Computed values

Calculations on Ga₂GeTe (No. 122) (at 4 GPa) with DFT (PBEsol) yield a calculated smallest valence-to-conduction band gap at the same k-point of 0.658 eV.

Calculations on Cs₂CaCd₂S₄ (No. 12) (-2.4% uniaxial strain along [100]) with MACE-MPA-0 (machine-learned potential) yield a strain-induced change in total energy of 2.069 meV/atom and a tension-positive uniaxial stress of -0.910 GPa.

Calculations on Zn₄OTe₃ (No. 215) (+1.5% biaxial strain in the (001) plane) with hybrid DFT (HSE06) (remark: doubtful) yield a calculated band-gap energy of 0.48 eV.

Calculations on SrRu2O6 (P-31m) (-1.5% biaxial strain in the (0001) plane) with PET-MAD-S 1.6+D3(BJ) (machine-learned potential) (remark: without LO-TO splitting) yield a maximum zone-center phonon frequency (no LO-TO splitting) of 658 cm⁻¹. Experimentally, unstrained SrRu2O6 (layered hexagonal, Ru honeycomb, P-31m) has a highest zone-centre phonon of 632.5 cm⁻¹ (powder, 300 K, polarized Raman).

With rVV10, we obtain for TiSnS₃Se (No. 6) a min. optical phonon freq. at Γ (imag. as negative) of -72.75 cm⁻¹.

With MACE-MPA-0 (machine-learned potential), we obtain for NiSiP (F-43m) an enthalpy of formation of -0.19 eV/atom.

With MACE-MPA-0 (machine-learned potential), we obtain for BaMg₂O₃ (No. 71) (-2.25% biaxial strain in the (010) plane) a strain-induced change in total energy of 7.563 meV/atom and a half-trace of the in-plane stress tensor (compression negative) of -4.233 GPa.

With DFT (PBEsol), we obtain for Al₈Cu₃Ir (No. 89) a vt (polycrystal) of 2.868 km s⁻¹ and a Debye temperature from elastic constants of 390.0 K.

Calculations on BeAg2SnTe4 (I-42m) with DFT (PBEsol) yield a DOS near EF (about ±0.4 eV) of 0.274 states/eV per atom, a G_VRH of 16.03 GPa, an E_VRH of 43.34 GPa, a single-crystal elastic constant C11 of 60.36 GPa, a single-crystal elastic constant C12 of 41.92 GPa and a single-crystal elastic constant C13 of 42.17 GPa.

Calculations on ordered Ta₁.₅Nb₂.₅Pt (No. 38) (+3.6% shear strain between [010] and [100]) with DFT (r2SCAN) yield an average nearest-neighbor distance ⟨dNN⟩ of 2.755 Å, a distance from platinum to the closest atom in its first coordination shell of 2.737 Å and a maximum first-shell Pt–neighbour separation r_max of 3.056 Å.

Calculations on TlCl₂Br (No. 8) with HSE06+D3 yield an atomic volume of 30.9 Å³ per atom.

Calculations on ZrGa₂ (No. 191) with HISS yield a DOS near EF (about ±0.2 eV) of 0.145 states/eV per atom.